First-principles data

formula; space group; system; theory; remark; result; experiment
CsAlS2; C2/c; -; HSE06; -; calculated minimum direct energy gap 4.54 eV; -
Au₂O₃; Fdd2, #43; -; HSE06; -; calculated minimum direct energy gap 2.82 eV; -
Ba₃Si₆O₉N₄; P3, #143; -; HSE06; -; calculated minimum direct energy gap 6.33 eV; -
OsAsP; P2/m, #10; -; HSE06; -; "calculated minimum direct energy gap 1.60 eV; calculated energy gap including spin-orbit interaction 1.22 eV"; -
GaZnAgS₃; Cm, #8; -; HSE06; -; "calculated minimum direct energy gap 1.98 eV; calculated energy gap including spin-orbit interaction 1.93 eV"; -
Ga₃YN₄; Cm, #8; -; HSE06; -; calculated minimum direct energy gap 2.81 eV; -
Ga₂SrO₄; C2, #5; -; HSE06; -; calculated minimum direct energy gap 4.66 eV; -
Cr₂CdSeS₃; Imm2, #44; -; HSE06; -; calculated minimum direct energy gap 1.90 eV; -
Cd₃O₂S; Cc, #9; -; HSE06; -; "calculated minimum direct energy gap 1.15 eV; crystal density 5.90 g/cc; formation energy with respect to competing phases 52 meV atom⁻¹"; -
half-Heusler BiNiY; -; -; HSE06; -; "calculated minimum direct energy gap 1.30 eV; calculated energy gap including spin-orbit interaction 0.17 eV"; -
CaInO2Cl; C2/m; -; HSE06; -; "calculated minimum direct energy gap 4.63 eV; calculated energy gap including spin-orbit interaction 4.35 eV"; -
PtCs₂H₆; Fm-3m, #225; -; HSE06; -; calculated minimum direct energy gap 4.89 eV; -
Ba3Sc2F12; P4/mbm; -; HSE06; -; calculated minimum direct energy gap 8.61 eV; -
O3-CrKS₂; -; -; HSE06; -; calculated minimum direct energy gap 2.90 eV; -
ScKTe₂; R-3m, #166; -; HSE06; -; calculated minimum direct energy gap 2.25 eV; -
RbBaI3; R-3; -; HSE06; -; calculated minimum direct energy gap 5.09 eV; -
ZrHfO₄; P2₁, #4; -; HSE06; -; "calculated minimum direct energy gap 5.91 eV; crystal density 8.24 g/cc; formation energy with respect to competing phases 23 meV atom⁻¹"; -
SnVO4; I41md; -; HSE06; -; calculated minimum direct energy gap 2.58 eV; -
SnBe₂GeP₄; I-4, #82; -; HSE06; -; "calculated minimum direct energy gap 1.85 eV; calculated energy gap including spin-orbit interaction 1.59 eV"; -
BaSrNBr; R-3m; -; HSE06; -; "calculated minimum direct energy gap 2.38 eV; calculated energy gap including spin-orbit interaction 2.37 eV"; -
Sr2GaPS5; Pnma; no spin; r²SCAN+rVV10; -; calculated minimum direct energy gap 2.76 eV; -
PbAl₂O₇B₂; R32, #155; -; HSE06; -; calculated minimum direct energy gap 6.12 eV; -
CuDy₂Ge₄O₁₂; P-1, #2; -; HSE06; 4f levels left out; calculated minimum direct energy gap 4.69 eV; -
rock-salt PbTe; Fm-3m; -; rev-vdW-DF2; -; calculated minimum direct energy gap 0.77 eV; smallest direct gap = 0.32 eV (rocksalt, 300 K, direct)
CuLiTe; F-43m, #216; -; HSE06; -; calculated minimum direct energy gap 2.09 eV; -
InBi₃Se₆; R3m, #160; -; HSE06; -; "calculated minimum direct energy gap 0.82 eV; calculated energy gap including spin-orbit interaction 0.15 eV"; Bi1.5In0.5Se3 (alloy, R-3m): band gap = 0.6 eV (film, optical)
Al₂CaSrSi₂N₆; P1, #1; -; HSE06; -; calculated minimum direct energy gap 4.63 eV; -
SiAs₄Te₇; P-3m1, #164; -; HSE06; -; calculated minimum direct energy gap 0.37 eV; -
alpha-MoMnO₄; -; -; r²SCANh; -; "calculated minimum direct energy gap 3.10 eV; crystal density 4.19 g/cc; formation energy with respect to competing phases 11 meV atom⁻¹"; density = 4.05 g/cm³ (α, 297 K, pycnometry)
MgZn2Se3; Cmc21; -; HSE06; -; "calculated minimum direct energy gap 2.82 eV; calculated energy gap including spin-orbit interaction 2.69 eV; crystal density 4.48 g/cc; formation energy with respect to competing phases 9 meV atom⁻¹"; -
Sb2TeBr; R-3m; -; HSE06; -; calculated minimum direct energy gap 0.28 eV; -
KIO₂F₂; Pca2₁, #29; -; HSE06; -; calculated minimum direct energy gap 5.73 eV; -